compound & space group & system & observed & functional & remark & result \\
\hline
Li4BaBi2 & R-3m & (10-10) surface, 7.0 Å film & - & HSE06 & doubtful: the cells may differ in a second way, such as a distortion that only some of them made, so their differences needn't come from the stated change & calculated smallest direct gap 0.251 eV \\
Mg3N2 & P63/mmc & - & Mg3N2 (anti-bixbyite, Ia-3): band gap 2.8 eV & HSE12 & - & calculated smallest direct gap 2.914 eV \\
TiSi$_{3}$C$_{4}$ & Cm & (010) face, 6.3 Å film & - & HSE06 & - & calculated smallest direct gap 2.095 eV \\
HfZrSn2S8 & - & (100) film, about 12 Å thick, with Se for the outermost S & - & HSE06 & - & calculated smallest direct gap 1.100 eV \\
VTlCs$_{2}$Se$_{4}$ & I$\bar{4}$2m & (100) face, 8.4 Å film & - & HSE06 & - & calculated smallest direct gap 2.508 eV \\
KCsO & C2/m & - & - & HISS+SOC & - & calculated smallest direct gap 2.214 eV \\
NbScO$_{4}$ & C2/c & (010) face, 15.7 Å film & bulk NbScO4 (monoclinic wolframite-type, P2/c): band gap 4.8 eV (powder, UV-vis diffuse reflectance) & HISS & doubtful: the cells may differ in a second way, such as a distortion that only some of them made, so their differences needn't come from the stated change & calculated smallest direct gap 5.782 eV \\
ZrSnBr$_{6}$ & C2/m & 2D form, 2 layers & - & HISS+SOC & - & calculated smallest direct gap 2.971 eV \\
GeO & Pca21 & sheet, 2 layers & - & HSEsol & - & calculated smallest direct gap 3.155 eV; hole mass (harmonic mean over directions) 3.245 m_e \\
Cu$_{2}$Ca$_{3}$O$_{5}$ & Immm & (010) face, 7.6 Å film & - & r²SCAN & doubtful: the gap is so narrow that the bands may be crossed or inverted & calculated smallest direct gap 0.093 eV \\
MgCdS2 & Pmc21 & (010) surface, 21.1 Å film & - & LDA & - & calculated smallest direct gap 2.025 eV \\
SnZnO$_{3}$ & Pnc2 & - & SnZnO3 (R-3): optical gap 3.7 eV (at an unstated temperature, by optical absorption) & HISS & - & calculated smallest direct gap 3.943 eV \\
SiSSe & P2$_{1}$/c & 2D form, 2 layers & - & r²SCAN+D3(BJ) & - & calculated smallest direct gap 3.312 eV \\
MgCa$_{2}$O$_{3}$ & P$\bar{3}$m1 & - & - & sX-LDA & - & calculated smallest direct gap 5.577 eV; hole mass (harmonic mean over directions) 0.930 m_e \\
TeAsI & P2$_{1}$/m & 2D form, 1 layer & - & HSE06+D3 & - & calculated smallest direct gap 1.660 eV \\
SnS & P4/nmm & (001) surface, 17.2 Å film & bulk SnS (orthorhombic puckered-layer (Pmcn), Pnma): smallest direct gap 1.28 eV (300 K, polarized reflection/transmission) & HISS+SOC & - & calculated smallest direct gap 1.382 eV \\
SrSn2Te3 & Pmc21 & (110) surface, 12.1 Å film & - & HSE06 & - & calculated smallest direct gap 1.495 eV \\
HgCdMgTe$_{3}$ & Cm & (010) face, 4.6 Å film & - & HSEsol & - & calculated smallest direct gap 2.674 eV \\
HgZnSe2 & - & (100) film, about 11 Å thick ({10-10} on the underlying hexagonal axes), with Te for the outermost Se & - & HSE06 & - & calculated smallest direct gap 1.246 eV \\
In$_{4}$S$_{3}$Se$_{3}$ & Pm & - & - & sX-LDA & - & calculated smallest direct gap 0.976 eV \\
NaHgSe & C2/m & - & - & GW (G0W0@r²SCAN) & - & calculated smallest direct gap 2.662 eV \\
HfTe & - & (11-20) film, about 7 Å thick & - & HSE06 & - & calculated smallest direct gap 0.267 eV \\
CaY2Te3 & P-3m1 & (11-20) surface, 4.4 Å film & - & HSE06 & - & calculated smallest direct gap 0.293 eV \\
Pb3S2Se & C2/c & (010) surface, 19.0 Å film & - & optB86b-vdW & - & calculated smallest direct gap 0.209 eV \\
SnGeTe$_{2}$ & Pmc2$_{1}$ & 2D form, 3 layers & - & r²SCAN+rVV10 & - & calculated smallest direct gap 0.502 eV \\
SnPb$_{4}$Se$_{5}$ & C2/m & (100) face, 18.6 Å film & - & r²SCAN+rVV10 & - & calculated smallest direct gap 0.534 eV \\
LiCN & Pnma & (010) face, 9.1 Å film & - & GGA-PBEsol & - & calculated smallest direct gap 5.688 eV \\
SrScCuSSe2 & Cmcm & (110) surface, 3.7 Å film & - & HSE06 & - & calculated smallest direct gap 1.995 eV \\
ullmannite-type IrSbSe & P2$_{1}$3 & (001) face, 12.4 Å film & - & r²SCAN & - & calculated smallest direct gap 0.586 eV \\
CdBeO$_{2}$ & I$\bar{4}$2d & (110) face, 6.5 Å film & - & HSE06 & - & calculated smallest direct gap 3.489 eV \\
MoBaSbO$_{6}$ & P312 & (11$\bar{2}$0) face, 10.8 Å film & - & r²SCAN & doubtful: the cells may differ in a second way, such as a distortion that only some of them made, so their differences needn't come from the stated change & calculated smallest direct gap 2.188 eV \\
CoKRb$_{2}$H$_{6}$ & Fm$\bar{3}$m & - & - & BEEF-vdW & - & calculated smallest direct gap 1.946 eV \\